Calculated properties

Fe₃N₈ (R3̄m, rhombohedral), spins up-up-down by HSE => calculated energy gap 0.00 eV
NiCuPTe₂ (Cmc2₁, orthorhombic) by PBEsol+DMFT => calculated energy gap 0.00 eV
POI3 (Pmn21), +0.5% uniaxial strain along [001] by DD-RSH-CAM (remark: doubtful: the differences between the cells may be largely numerical noise or rounding) => calculated energy gap 4.42 eV
BeZnSeTe (Pmm2, orthorhombic), -3% biaxial strain in the (010) plane by evGW@r2SCAN => calculated energy gap 2.43 eV
6H-zinc(II) sulfide (P6₃mc, hexagonal), +2% biaxial strain in the (10-10) plane by mBEEF => calculated energy gap 2.73 eV; vs experiment: unstrained ZnS (6H, P63mc): band gap 3.84 eV
Al₂NiAg₃ (C2/m, monoclinic) by HSE (remark: doubtful: it relaxed to a cell whose proportions differ from the given one's by over 8%) => calculated energy gap 0.00 eV
ReTe₂Cl₁₂ (P1̄, triclinic) by HSE => calculated energy gap 2.34 eV
SrCu₂O₂ (I4₁/amd, tetragonal) by GW (G₀W₀@r2SCAN) => calculated energy gap 2.52 eV; vs experiment: band gap 3.3 eV
Y₃AlO₆ (R3̄, rhombohedral), at 9 GPa by mBJ => calculated energy gap 6.29 eV
lead zirconate titanate 50/50 (P4/mmm, tetragonal) by mBJ => calculated energy gap 2.41 eV
C₁₄H₃₀Cl₂N₄O₈ (P1, triclinic) by M05-2X => calculated energy gap 8.76 eV
Nb2Se (P4/nmm), +1% biaxial strain in the (001) plane by HSE06+D3(BJ) => calculated energy gap 0.00 eV
TiSnSe₄O₁₂ (P1̄, triclinic) by GGA-PBEsol => calculated energy gap 2.65 eV
post-perovskite CaPtO₃ by HSE => calculated energy gap 3.02 eV
CsNa₂Cl₃ (P3̄m1, trigonal) by LDA => calculated energy gap 4.46 eV
YLu₂Sc₃Pd₆ (Immm, orthorhombic), +0.5% uniaxial strain along [001] by HISS => calculated energy gap 0.00 eV
Fe6Al2O (Fm-3m), spins parallel by SOGGA => calculated energy gap 0.00 eV
molybdenum monoboride (I4₁/amd, tetragonal), +3% uniaxial strain along [001], other dimensions held by HSE => calculated energy gap 0.00 eV; vs experiment: unstrained MoB (α, I41/amd): band gap 0 eV (metallic, no gap)
LiNbO3-type ZnSnO3 (R3c) by WC => calculated energy gap 1.35 eV; vs experiment: band gap 3.4 eV
MgCdHfO4 (Imma) by GW (G₀W₀@r2SCAN) => calculated energy gap 4.48 eV
Ga₄Te₂SeS (Pm, monoclinic) by mTASK => calculated energy gap 1.52 eV
RuPN (Cm) by r²SCAN => calculated energy gap 0.00 eV
Mg3Al2P4 (C2/c) by HSE => calculated energy gap 1.93 eV
RuPdNi₂B₂ (Fmm2, orthorhombic), -0.8% biaxial strain in the (010) plane by optB88-vdW => calculated energy gap 0.00 eV